Computed values

RuB2-type OsB2, biaxial ε_∥ = -2%, (001) plane by rev-vdW-DF2 -> density of electronic states g(E) within roughly 0.2 eV on either side of the Fermi level 0.196 states/eV per atom
1T-VS2, shear strain of +2.25% between the [11-20] and [0001] directions by rVV10 -> density of electronic states g(E) within roughly 0.2 eV on either side of the Fermi level 0.571 states/eV per atom, average band velocity magnitude at E_F 3.074 10⁵ m/s, spin polarisation near the Fermi level 3.59 %, highest spin magnetic moment among all atomic sites 0.566 Bohr magnetons, energy relative to the unstrained structure 0.419 meV atom⁻¹, τ 0.340 GPa
KSrMg4 in F-43m by r²SCAN (remark: doubtful) -> density of electronic states g(E) within roughly 0.2 eV on either side of the Fermi level 0.719 states/eV per atom
SnSi2Ge3 in P3m1 by MS0 -> density of electronic states g(E) within roughly 0.2 eV on either side of the Fermi level 0.017 states/eV per atom
TaMo6 in R-3m, biaxial ε_∥ = -2%, (0001) plane by r2SCAN+SOC -> density of electronic states g(E) within roughly 0.2 eV on either side of the Fermi level 0.457 states/eV per atom, energy relative to the unstrained structure 16.35 meV atom⁻¹, direction-averaged in-plane stress σ_ip (positive for tension) -8.307 GPa
PtCu2 in I4/mmm by HSE -> density of electronic states g(E) within roughly 0.2 eV on either side of the Fermi level 0.264 states/eV per atom, average band velocity magnitude at E_F 10.90 10⁵ m/s
MnCoPtAl in F-43m by GGA-PBEsol -> density of electronic states g(E) within roughly 0.2 eV on either side of the Fermi level 0.229 states/eV per atom, average band velocity magnitude at E_F 7.070 10⁵ m/s, spin polarisation near the Fermi level 84.82 %, isotropic shear modulus μ (Hill approximation) 83.71 GPa, polycrystalline Young's modulus (Hill) 220.9 GPa, elastic stiffness c11 264.6 GPa
Ir2CdGa in P4/mmm by optB86b-vdW -> density of electronic states g(E) within roughly 0.2 eV on either side of the Fermi level 0.341 states/eV per atom, average band velocity magnitude at E_F 7.140 10⁵ m/s
ordered LuZnAl2Si0.5Ge0.5 in Amm2, with the lattice vectors of La2Zn2Al4SiGe by PBEsol+SOC -> density of electronic states g(E) within roughly 0.2 eV on either side of the Fermi level 0.530 states/eV per atom
Ti3Pd2 in I4/mmm by BEEF-vdW -> density of electronic states g(E) within roughly 0.2 eV on either side of the Fermi level 1.184 states/eV per atom
Sr2CuZnO4 in P4/mmm, +2% biaxial strain in the (001) plane, other dimensions held by GGA-PBEsol -> density of electronic states g(E) within roughly 0.2 eV on either side of the Fermi level 0.091 states/eV per atom, energy relative to the unstrained structure 8.514 meV atom⁻¹, direction-averaged in-plane stress σ_ip (positive for tension) 4.169 GPa
fcc Cu, ε_[001] = +1%, uniaxial by AM05 -> density of electronic states g(E) within roughly 0.2 eV on either side of the Fermi level 0.295 states/eV per atom, average band velocity magnitude at E_F 10.99 10⁵ m/s, orientationally averaged unscreened plasma frequency 9.124 eV, ħω_p,ab 9.125 eV, intraband plasma frequency ω_p (E ∥ c) 9.123 eV, direction-averaged ρλ 6.531 10⁻¹⁶ Ω m²; vs observed: unstrained Cu (Fm-3m): plasma energy = 8.7 eV (Drude fit with constant interband permittivity), plasma energy = 8.8 eV (Drude fit to optical data), plasma energy = 8.4 eV (300 K, infrared Drude fit)
AuRhCuZn in F-43m by HSE -> density of electronic states g(E) within roughly 0.2 eV on either side of the Fermi level 0.150 states/eV per atom, average band velocity magnitude at E_F 11.03 10⁵ m/s
TiPtSi in P63mc, with the lattice vectors of TiCoSi by r²SCAN -> density of electronic states g(E) within roughly 0.2 eV on either side of the Fermi level 0.315 states/eV per atom, orientationally averaged unscreened plasma frequency 2.892 eV, ħω_p,ab 3.083 eV, intraband plasma frequency ω_p (E ∥ c) 2.466 eV, direction-averaged ρλ 23.21 10⁻¹⁶ Ω m², ρ_0λ within the basal plane 24.17 10⁻¹⁶ Ω m²
Mg4PdTl in I422 by r²SCAN -> density of electronic states g(E) within roughly 0.2 eV on either side of the Fermi level 0.343 states/eV per atom
ZrVW2 in P4/mmm, on the lattice of NbVW2 by optB88-vdW -> density of electronic states g(E) within roughly 0.2 eV on either side of the Fermi level 1.134 states/eV per atom, average band velocity magnitude at E_F 4.580 10⁵ m/s
CaCuO2 in P4/mmm, +1.5% uniaxial strain along [110] by rMS-RPBEl -> density of electronic states g(E) within roughly 0.2 eV on either side of the Fermi level 0.178 states/eV per atom, average band velocity magnitude at E_F 6.740 10⁵ m/s, energy relative to the unstrained structure 2.054 meV atom⁻¹, σ_uniaxial (tensile > 0) 4.122 GPa
YV2Ge2 in I4/mmm by DFT-LDA -> density of electronic states g(E) within roughly 0.2 eV on either side of the Fermi level 0.387 states/eV per atom
Hf2Sn in I4/mcm by vdW-DF-C09 -> density of electronic states g(E) within roughly 0.2 eV on either side of the Fermi level 0.416 states/eV per atom
Au2Ag3In in P-6m2 by vdW-DF-cx -> density of electronic states g(E) within roughly 0.2 eV on either side of the Fermi level 0.251 states/eV per atom
Hf4RhZn in P4/mmm, +3% biaxial strain parallel to (001), zero out-of-plane strain by WC -> density of electronic states g(E) within roughly 0.2 eV on either side of the Fermi level 0.634 states/eV per atom
PtCu3 in Pm-3m by revTPSS -> density of electronic states g(E) within roughly 0.2 eV on either side of the Fermi level 0.485 states/eV per atom, average band velocity magnitude at E_F 5.574 10⁵ m/s
Cr3Si in Fm-3m, -0.8% uniaxial strain along [001] by GGA-PBEsol -> density of electronic states g(E) within roughly 0.2 eV on either side of the Fermi level 0.848 states/eV per atom, average band velocity magnitude at E_F 2.950 10⁵ m/s, spin polarisation near the Fermi level -2.35 %, highest spin magnetic moment among all atomic sites 0.623 Bohr magnetons, energy relative to the unstrained structure 0.409 meV atom⁻¹, σ_uniaxial (tensile > 0) -1.246 GPa
ZnSnAs2 in R3m by GGA-PBEsol -> density of electronic states g(E) within roughly 0.2 eV on either side of the Fermi level 0.071 states/eV per atom
PtCuAl2 in I-4m2 by r2SCAN+rVV10 -> density of electronic states g(E) within roughly 0.2 eV on either side of the Fermi level 0.214 states/eV per atom, average band velocity magnitude at E_F 8.631 10⁵ m/s, orientationally averaged unscreened plasma frequency 6.127 eV, ħω_p,ab 6.747 eV, intraband plasma frequency ω_p (E ∥ c) 4.643 eV, direction-averaged ρλ 14.42 10⁻¹⁶ Ω m²
AgInSn in Amm2 by r2SCAN+SOC -> density of electronic states g(E) within roughly 0.2 eV on either side of the Fermi level 0.371 states/eV per atom, average band velocity magnitude at E_F 10.31 10⁵ m/s
Ca2PtGaO6 in R-3, at 8 GPa by DFT-LDA -> density of electronic states g(E) within roughly 0.2 eV on either side of the Fermi level 0.490 states/eV per atom
Li4In3Ga in P4/mmm, on the lattice of Mg4In3Ga by HSE03 -> density of electronic states g(E) within roughly 0.2 eV on either side of the Fermi level 0.367 states/eV per atom
NbPtCu4 in F-43m, -0.8% biaxial strain in the (110) plane by GGA-PBEsol -> density of electronic states g(E) within roughly 0.2 eV on either side of the Fermi level 0.601 states/eV per atom, energy relative to the unstrained structure 1.845 meV atom⁻¹, direction-averaged in-plane stress σ_ip (positive for tension) -2.966 GPa
Ga4BP4Sb in R3m, at 6 GPa by r2SCAN+SOC -> density of electronic states g(E) within roughly 0.2 eV on either side of the Fermi level 0.108 states/eV per atom
YCo2SiP in I4mm by GGA-PBEsol -> density of electronic states g(E) within roughly 0.2 eV on either side of the Fermi level 0.721 states/eV per atom, spin polarisation near the Fermi level 23.53 %, highest spin magnetic moment among all atomic sites 0.246 Bohr magnetons
TbRu2B2 in I4/mmm, ε_[110] = -1.5%, uniaxial by GGA-PBEsol -> density of electronic states g(E) within roughly 0.2 eV on either side of the Fermi level 1.675 states/eV per atom, spin polarisation near the Fermi level -63.15 %, highest spin magnetic moment among all atomic sites 5.963 Bohr magnetons, energy relative to the unstrained structure 2.187 meV atom⁻¹, σ_uniaxial (tensile > 0) -3.266 GPa